First-principles data

Calculations on Ca2SrCl6 (P-62m) with r2SCAN yield a lowest optical phonon at the zone centre (negative if imaginary) of -74.08 cm⁻¹.
With SG4, we obtain for γ''-NbNi3 (I4/mmm) a lowest optical phonon at the zone centre (negative if imaginary) of 183.8 cm⁻¹.
Calculations on rhombohedral LaAlO3 with r2SCAN+D3(BJ)-ATM yield a lowest optical phonon at the zone centre (negative if imaginary) of 31.56 cm⁻¹, a mean electronic relative permittivity of 4.402, a long-wavelength refractive index (mean over directions) of 2.098 and a birefringence (extraordinary less ordinary index) of -0.011. In the lab, LaAlO3 (R-3c) shows an electronic permittivity of 4.51 (perovskite, single crystal, FTIR reflectivity with factorized TO-LO fit) and a refractive index of 2 (at 1240 nm, spectroscopic ellipsometry).
With PET-OMat-S (machine-learned potential), we obtain for CuInSn (R-3m) a lowest optical phonon at the zone centre (negative if imaginary) of 51.30 cm⁻¹.